Computed values

Y4ZrNbZn6 (space group C2/m) / SevenNet-l3i5 (machine-learned potential) / G_Hill 26.99 GPa / VRH Young's modulus 72.58 GPa / ν (Hill average) 0.344 / polycrystalline longitudinal sound velocity 4.286 km/s / aggregate shear-wave velocity V_S 2.088 km/s / θ_D^el 253.8 K
ZnMoO4 (space group P21/c), -1.5% biaxial strain in the (001) plane / r2SCAN meta-GGA / wavenumber of the lowest-lying optical phonon at the Brillouin zone centre (negative if imaginary) -25.59 1/cm / mean clamped-ion dielectric constant 2.330 / static refractive index n(0) averaged over directions 1.526
IrCo2AlGa2 (space group I4mm) / SevenNet-l3i5 (machine-learned potential) / atomic volume 13 Å3/atom
SnSi4C5 (space group P3m1) / r2SCAN meta-GGA / wavenumber of the lowest-lying optical phonon at the Brillouin zone centre (negative if imaginary) 105.9 1/cm / lattice thermal conductivity at 300 K, averaged over x, y and z 143.0 W/(m·K) / κ_lat ⊥ c at 300 K 185.4 W/(m·K) / mean κ_lat of the monoisotopic crystal at T = 300 K 179.9 W/(m·K)
Be2ZnHgS4 (space group P-42m) / r2SCAN meta-GGA / lattice parameter along the a axis 5.197 angstrom / c 5.397 angstrom / ρ 4.696 g/cm3 / ⟨d_NN⟩ 2.223 angstrom / shortest center-to-vertex distance in the Zn coordination polyhedron 2.348 angstrom / maximum first-shell bond length around zinc 2.348 angstrom
V3In (space group Pm-3n), P = 6 GPa / WC / calculated VBM–CBM gap 0.0 eV; vs measured: V3In (A15, Pm-3n) at ambient pressure: band gap = 0 eV (a metal, no gap)
La2RhSe (space group R-3m) / r2SCAN meta-GGA / ρ_ph(300 K) in the ab plane 43.95 μΩ cm / e-ph resistivity at 300 K (I ∥ c) 38.29 μΩ cm / total EPC strength λ 0.427 / electron MFP at 300 K 4.969 nm
Pd2InAl (space group P4/mmm) / RPA@r2SCAN / formation energy from the elements -0.8 eV per atom
LuAsO4 (space group I41/a) / r2SCAN meta-GGA / atomic volume 11 Å3/atom; vs measured: LuAsO4 (I41/amd): volume = 12.53 Å³/atom (diffraction)
TaAlPt4 (space group F-43m) / DFT-LDA / calculated VBM–CBM gap 0.0 eV
Au3Ag2 (space group C2/m), -1.2% (001) biaxial strain / r2SCAN meta-GGA / atomic volume 17 Å3/atom
Mg2PtZn (space group P63/mmc) / HSE06 hybrid DFT / calculated VBM–CBM gap 0.0 eV